Calculations on the nickel indium arsenide Ni5In2As [Pbam] with PBE yield a calculated k-mesh bandgap (can be wider than the actual bandgap, values under 0.1 eV given as 0) of 0.00 eV.
With r2SCAN, we obtain for Al2SiO5 [Cmcm] a calculated direct gap Eg,dir of 6.590 eV. In the lab, Al2SiO5 (Pnma) shows a band gap of 9.1 eV (single crystal, XPS valence edge plus core-level electron energy loss onset).
Calculations on Ge2HfTiO6 [I4mm] with PBEsol yield a calculated direct gap Eg,dir of 2.541 eV.
With PBE, we obtain for ZrVMn [Imma] a DOS within ~0.2 eV of EF of 0.849 states/eV per atom.